Calculated properties

## intermetallic Pd₈NiPt (space group Cmmm)
r2SCAN meta-GGA results
remark: doubtful: the result may have an error that comes from the set-up or the analysis
highest zone-centre vibration of the computed cell: 218.5 cm⁻¹

## Si₄S₇O (space group P1)
DFT (PBEsol) results
remark: without LO-TO splitting
highest zone-center phonon: 963 cm-1

## AlP (aluminum phosphide) (space group P4₂/mnm), +1.5% biaxial strain in the (100) plane
DFT (PBEsol) results
static dielectric constant: 11
experiment: unstrained AlP (zincblende, F-43m): static permittivity 9.8 (298 K)

## BeSnPAs (space group I212121)
DFT (PBEsol) results
transverse speed of sound in a polycrystal: 3.154 km/s
elastic Debye temperature: 378.9 K

## Al₄AsBi₃ (space group Pmm2)
MACE-MPA-0 (machine-learned potential) results
bulk modulus: 49 GPa

## intermetallic Sc₂IrGa (space group Fm3̄m)
DFT (PBEsol) results
elastic constant C44: 65.79 GPa
Poisson's ratio (Hill average): 0.328
longitudinal speed of sound in a polycrystal: 4.832 km/s
transverse speed of sound in a polycrystal: 2.444 km/s
elastic Debye temperature: 316.1 K

## In₄AsPSb₂ (space group I4̄), +2% uniaxial strain along [001]
DFT (PBEsol) results
lowest optical phonon at the zone centre (negative if imaginary): 43.93 cm⁻¹

## intermetallic Ta₅Ni (space group P1̄)
r2SCAN meta-GGA results
volume: 17 Å³/atom

## Sc₄As₃S (space group Cmmm)
BEEF-vdW results
computed band gap: 0.0 eV

## In₂Al₄P₅Bi (space group P3m1)
PET-OMAD-S (machine-learned potential) results
lowest optical phonon at the zone centre (negative if imaginary): 28.19 cm⁻¹

## orthorhombic SiS2 (space group Ibam), +5.4% shear strain between [100] and [010]
DSH results
remark: doubtful: differences from other cells or methods may come from unequal k-meshes, smearings or other settings
computed smallest direct gap: 5.171 eV

## dolomite-type CdMgC₂O₆
r2SCAN meta-GGA results
density: 4.140 g/cm³
mean distance to the nearest neighbour: 1.468 Å
lattice constant a: 4.787 Å
lattice constant c: 15.57 Å
mean distance from the Cd site to its 6 nearest neighbours: 2.318 Å
experiment: a = 4.777, c = 15.641 Å (dolomite type)

## K₂Ba₂BiSb (potassium barium bismuth antimonide) (space group P4̄m2), 2 + 2 superlattice
r2SCAN meta-GGA results
mean electronic relative permittivity: 5.788
long-wavelength refractive index (mean over directions): 2.406

## MnB₂ (manganese diboride) (space group P6₃/mmc)
SevenNet-l3i5 (machine-learned potential) results
volume: 8 Å³/atom
experiment: MnB2 (P6/mmm): volume 7.92 Å³/atom (diffraction)

## TiS₂ (titanium disulfide) (space group Pca2₁)
PBEsol+DMFT results
largest lasting moment of a d shell in the paramagnet: 0.000 μB
largest instantaneous moment of a d shell: 1.465 μB

## Hg2SnGeP4 (space group I-4)
r²SCAN+D3(BJ)-ATM results
computed smallest direct gap: 0.245 eV